Calculated properties

Formula  Space group  System  Theory  Remark  Result  observed
calcium hexafluorosilicate (CaSiF6)  Fm-3m, cubic  -  a hybrid's calculation of manganese's light (HSE06 ΔSCF on r2SCAN+U's structure, scaled to measurement)  -  energy of Mn²⁺'s emission 2.555 eV  -
Zr4BN2  Cmcm  (001) surface  DFT (r2SCAN)  -  surface energy 2.07 J/m²  -
UNi4Pt (110)  F-43m, cubic  -  DFT (r2SCAN)  on (110), O next to U, H to Ni and U, at a higher saddle than the lowest, with the bond at 1.32 Å  transition-state energy for splitting H2O in r2SCAN -0.397 eV  -
D022-scandium trialuminide  -  -  r2SCAN+rVV10  -  energy of formation -0.38 eV per atom  ScAl3 (L12 ordered cubic, Pm-3m): formation enthalpy = -174 kJ/mol (300 K)
BaSrZnTeO6 (111)  F-43m, cubic  alternative termination  DFT (r2SCAN)  may be polar  surface energy 1.54 J/m²  -
Ca3Al3N5  P-1  (10-1) surface  DFT (r2SCAN)  -  semilocal electron affinity 0.14 eV; semilocal ionisation energy 3.33 eV  -
scandium vanadate (ScVO4)  P2/c, monoclinic  Va_O^0  DFT (r2SCAN)  -  change of the net moment by a vacancy 2 μB  -
Hf2IrN2  I4/mmm, tetragonal  -  DFT (r2SCAN)  -  net moment 0.00 μB per atom  -
iron(III) niobate (FeNbO4)  C2/m, monoclinic  -  DFT (r2SCAN)  -  shear modulus 61 GPa; Young's modulus 163 GPa  -
Ru3Ir (0001)  P6_3/mmc, hexagonal  -  DFT (r2SCAN)  -  adsorption energy of H2O by r2SCAN -0.61 eV; adsorption energy of NH3 by r2SCAN -1.15 eV; adsorption energy of H2O less that of NH3 by r2SCAN 0.531 eV  -
antiperovskite Sm3InN  -  -  DFT (r2SCAN)  -  shear modulus 62 GPa; Young's modulus 150 GPa  -
Mn5Fe5Ga2 (001)  C2/m, monoclinic  -  RPBE  -  adsorption energy of O by RPBE -1.59 eV; adsorption energy of C by RPBE 0.58 eV; adsorption energy of C less that of O by RPBE 2.167 eV  -
Sr2Mg3Al  P6_3/mmc, hexagonal  -  r2SCAN+rVV10  -  shear modulus 22 GPa; Young's modulus 53 GPa  -
CuAu-ordered In0.5Ga0.5P  P-4m2, tetragonal  -  HSEsol  -  theoretical band gap 1.81 eV  In0.5Ga0.5P (phase not stated): band gap = 1.86 eV (lattice-matched to GaAs; varies with ordering)
Ti12Ga8N3F  R32  no spin  DFT (r2SCAN)  -  energy of formation -1.02 eV per atom  -
CaPtAl6 (001)  P4/mmm, tetragonal  -  DFT (r2SCAN)  -  surface energy 1.14 J/m²  -
TaMoN2  Pmmn  (101) surface  DFT (r2SCAN)  -  work function 4.24 eV  -
Mn2Pd7Sn3 (11-20)  P-3m1, trigonal  -  DFT (r2SCAN)  -  surface energy 1.16 J/m²  -
La4TiN5  I4, tetragonal  -  DFT (r2SCAN)  -  theoretical band gap 0.00 eV  -
CuIn2Ga2Sb2PTe2  I-4m2, tetragonal  -  r2SCAN+rVV10  -  bulk modulus 56 GPa  -
Ni9GaB8  Cmcm, orthorhombic  -  DFT (r2SCAN)  -  net moment 0.00 μB per atom  -
Ba8Ca7La8Bi8CdO48  C2/m, monoclinic  -  the Bethe-Salpeter equation (on r2SCAN's bands)  -  binding energy of the lowest singlet exciton by the Bethe-Salpeter equation 0.566 eV; total oscillator strength of the first bright exciton 0.17 per nm³; best-polarised oscillator strength of the first bright exciton 0.5 per nm³; height of the lowest singlet exciton above the lowest triplet 264.1 meV  -
MgV5O10  P1, triclinic  -  r2SCAN+U+rVV10  -  net moment 0.44 μB per atom  -
GaAlSb2  P-4m2  neutral Al vacancy  r2SCAN with the RPA's correction  -  energy of a vacancy of Al with the RPA's correction 3.38 eV  -
AlB2-type scandium diboride  -  -  derived from r2SCAN, and from the RPA on the lowest face (on RPBE's orbitals, with r2SCAN's relaxation)  -  ratio of shear modulus times atomic spacing to surface energy by the RPA 16.9  -
LaIr4In6  I-42m, tetragonal  -  DFT (r2SCAN)  -  mean energy of a set of vacancies 1.12 eV  -
GaCr4Se8  F-43m, cubic  -  hybrid DFT (HSE06)  -  theoretical band gap 0.00 eV  -
Fe3Pt7  P4/mmm  -  DFT (r2SCAN)  -  bulk modulus 241 GPa  -
lithium aluminum disulfide (LiAlS2)  Pna2_1, orthorhombic  -  r2SCAN+rVV10  -  density 2.08 g/cm³; energy above competing phases -77 meV/atom; cohesive energy 4.35 eV/atom  -
MgV47N24  Cm, monoclinic  dilute limit of Mg doping  DFT (r2SCAN)  -  heat of solution of the dopant 1.07 eV; heat of solution of the dopant at saturation 1.15 eV; change of volume by one atom of the dopant 2.8 Å³; binding energy of the dopant with a vacancy 0.51 eV  -
LiAc2Ge3  Fmmm  -  r2SCAN+rVV10  -  volume 24.9 Å³ per atom  -
Ta3O6N  Cm, monoclinic  -  r2SCAN+rVV10  -  electrons' distance to the next band at their edge 0.47 eV; holes' least distance to the next band, among the states near their edge 0.13 eV; hole mass in the lightest direction 1.56 mₑ; hole mass in the heaviest direction 18.74 mₑ; distance from the holes' edge to the other spin's 0.00 eV; holes' distance to the next band at their edge 0.34 eV  -